Q: What does r2SCAN meta-GGA give for CaScSb (No. 129) (remark: the magnetic order is undecided)?
A: The largest atomic moment is 0.43 μB, the magnetisation is 0.00 T, the size of the spin polarisation at Fermi level is 0.00 % and the lead of parallel spins over the best other order is -1 meV per magnetic atom.

Task: estimate the r2SCAN meta-GGA result for antiperovskite Fe3RhN (Pm-3m).
Answer: largest atomic moment 2.74 μB, magnetisation 1.98 T, size of the spin polarisation at Fermi level 78 % and lead of parallel spins over the best other order 115.6 meV per magnetic atom
As measured, Fe3RhN (Pm-3m) has a saturation moment per atom of 1.66 μB (powder, saturation magnetisation).

Q: What does r2SCAN meta-GGA give for BiMg2O4 (No. 227)?
A: The largest atomic moment is 0.16 μB, the magnetisation is 0.00 T and the lead of parallel spins over the best other order is -7 meV per magnetic atom.

Q: What does r²SCAN+U give for Sm2MnTiO6 (No. 14) (remark: 4f moments left out)?
A: The largest atomic moment is 4.17 μB, the magnetisation is 0.00 T and the lead of parallel spins over the best other order is -3 meV per magnetic atom.

Q: What does r²SCAN+U give for MnF2 (Fm-3m)?
A: The largest atomic moment is 4.40 μB, the magnetisation is 0.00 T and the lead of parallel spins over the best other order is -7 meV per magnetic atom.
Experiment gives MnF2 (rutile, P42/mnm) an ordered moment of 5 μB (for Mn).

Q: What does HSE06 hybrid DFT give for MgTi2(PO4)3 (R-3c) (remark: the magnetic order is undecided)?
A: The largest atomic moment is 0.36 μB, the magnetisation is 0.05 T and the lead of parallel spins over the best other order is 0.0 meV per magnetic atom.

Task: estimate the r2SCAN meta-GGA result for MnRh4 (No. 87).
Answer: largest atomic moment 3.74 μB, magnetisation 0.00 T, size of the spin polarisation at Fermi level 0.00 % and lead of parallel spins over the best other order -97 meV per magnetic atom

Task: estimate the r2SCAN meta-GGA result for Fe14GaSi (No. 123).
Answer: largest atomic moment 2.95 μB, magnetisation 2.25 T, size of the spin polarisation at Fermi level 37 % and lead of parallel spins over the best other order 49 meV per magnetic atom

Task: estimate the r2SCAN meta-GGA result for B2 MnNi (No. 221).
Answer: largest atomic moment 3.78 μB, magnetisation 2.25 T, size of the spin polarisation at Fermi level 40 % and lead of parallel spins over the best other order 139 meV per magnetic atom

Task: estimate the r2SCAN meta-GGA result for V3Ru4Si (R-3m).
Answer: largest atomic moment 0.91 μB, magnetisation 0.19 T, size of the spin polarisation at Fermi level 56 % and lead of parallel spins over the best other order 12 meV per magnetic atom

Task: estimate the r2SCAN meta-GGA result for MnRu3 (No. 194).
Answer: largest atomic moment 3.27 μB, magnetisation 0.25 T, size of the spin polarisation at Fermi level 4 % and lead of parallel spins over the best other order 168 meV per magnetic atom

Task: estimate the r2SCAN meta-GGA result for NiFeO(PO4) (No. 62).
Answer: largest atomic moment 3.76 μB, magnetisation 0.00 T and lead of parallel spins over the best other order -104 meV per magnetic atom